Computed values

Q: What does PBEsol give for Mg2LaPt (Cmcm)?
A: The density of states N(E) averaged over approximately E_F ± 0.4 eV is 0.572 states/eV per atom, the isotropic shear modulus μ (Hill approximation) is 31.36 GPa, the Young's modulus E in the Hill approximation is 81.20 GPa, the highest zone-center phonon frequency of the computed cell is 257.1 1/cm, the Hill-averaged Poisson ratio is 0.295 and the v_L (polycrystal) is 3.935 km s⁻¹.

Q: What does PBEsol give for a neutral vacant N site (site 4 of 5) in Sc3InGaN5 (R3m, #160) (pure-element reservoirs, 40-atom supercell)?
A: The formation energy is 2.41 eV.

Task: estimate the PBEsol+U result for a neutral interstitial Cu atom in PbCdSn2Se4 (P-1, #2) (32 atoms per supercell).
Answer: calculated maximum bandgap in the neighbourhood of the Fermi energy 0.287 eV and calculated E_gap (HOMO-LUMO) 0.000 eV

Q: What does r2SCAN give for a neutral Zn-on-Cu antisite (6-fold site) in Cu5ZnO8 (F-43m) (28-atom cell, from the pure elements)?
A: The formation energy is -1.11 eV.

Q: What does r²SCAN+D3(BJ)-ATM give for a two-dimensional (2D) nanosheet of ordered ReS0.5Te1.5 (P-1, #2) (thickness 1 layer)?
A: The EA is 3.94 eV.

Task: estimate the r2SCAN result for ZrPd2Zn2 (P4/mbm, #127).
Answer: atomic volume 15.7 Å3/atom

Q: What does LDA give for Mg at the Cd position in cubic perovskite cesium cadmium fluoride (1 in every 7 substituted) (remark: doubtful: it includes the strain energy of another functional's geometry)?
A: The energy of substitution is -4.26 eV.

Task: estimate the r2SCAN result for the (100) surface of Ba2Sc2Sb2P (I4/mmm) (7.4 Å film).
Answer: calculated band gap 0.00 eV

Q: What does PET-MAD-S 1.6 (machine-learned potential) give for a (11-20)-oriented TiTa2Mo6 surface (P-31m, #162) (thickness t = 7.7 Å)?
A: The specific surface energy is 3.12 J m-2.

Task: estimate the LDA result for NaH2I (P2_1/m, #11) (remark: doubtful: it includes the strain energy of another functional's geometry).
Answer: enthalpy of formation -0.75 eV atom⁻¹

Q: What does HSE06 give for a (10-10) slab of WCr2 (ca. 8 Å thick, outermost chromium exchanged for vanadium)?
A: The calculated band gap is 0.00 eV.

Task: estimate the MS-B86bl result for P at the C position (site 1 of 3) in Ta4Nb2C3 (P3m1, #156) (1 in every 12 substituted) (remark: doubtful: it includes the strain energy of another functional's geometry).
Answer: energy of substitution 2.08 eV

Task: estimate the PET-OMat-S (machine-learned potential) result for CaLa2Pt2PdSn3 (Amm2, #38).
Answer: enthalpy of formation -0.99 eV atom⁻¹

Task: estimate the v2-sregTM result for the (10-10) surface of BaAg2Al (P63/mmc) (11.9 Å film).
Answer: density of states N(E) averaged over approximately E_F ± 0.2 eV 0.656 states/eV per atom

Q: What does r2SCAN give for a (100)-oriented HfTi2N surface (Cmmm, #65) (thickness t = 9.1 Å)?
A: The specific surface energy is 2.06 J m-2.

Task: estimate the PBEsol result for a (10-10)-oriented surface of PtB (platinum monoboride) (P-3m1, #164) (thickness t = 13.3 Å).
Answer: density of states N(E) averaged over approximately E_F ± 0.2 eV 0.210 states/eV per atom

Task: estimate the r2SCAN result for a (100)-oriented Ag2AlBO4 surface (I-4, #82) (thickness t = 4.8 Å).
Answer: calculated lowest direct band-gap energy E_dir 2.408 eV

Q: What does r2SCAN give for Si at the Ga position in InGaZnO4 (IGZO) (Cmcm, #63) (1 in every 4 substituted)?
A: The a-axis length is 5.823 Å, the lattice constant b is 8.953 Å, the lattice parameter c is 6.414 Å, the average nearest-neighbor distance at the 4-coordinate dopant site is 1.659 Å and the relative change in mean atomic volume is 0.287 %.

Task: estimate the PBEsol result for Sb at the Ni position in Ni2B (dinickel boride) (I4/mcm, #140) (1 in every 16 substituted).
Answer: energy of substitution 2.63 eV

Q: What does HSE12s give for Ca3CoIn3Sn2 (P-62m, #189)?
A: The density of states N(E) averaged over approximately E_F ± 0.4 eV is 0.318 states/eV per atom.

Q: What does PET-OMAD-S (machine-learned potential) give for LaAuAlGa5 (P4mm, #99)?
A: The enthalpy of formation is -0.34 eV atom⁻¹.

Q: What does r²SCAN+D3(BJ) give for Pb substituting for Ga (site 4 of 4) in Ga4SeS3 (C2/m) (1 in 24)?
A: The a-axis length is 15.88 Å, the lattice constant b is 3.658 Å, the lattice parameter c is 12.68 Å, the average nearest-neighbor distance at the 4-coordinate dopant site is 2.718 Å and the relative change in mean atomic volume is 1.874 %.

When TiTe2 (1T-CdI2 type, P-3m1) is measured, the work function is 5.5 eV ((001) face, very-low-energy electron diffraction).
Q: What does r²SCAN+D3(BJ) give for a sheet of 1T-TiTe2 (P-3m1) (2 layers)?
A: The vacuum work function is 4.96 eV.

Task: estimate the HSE06 result for a (110)-oriented V2MoMn surface (F-43m, #216) (thickness t = 8.3 Å).
Answer: calculated band gap 0.00 eV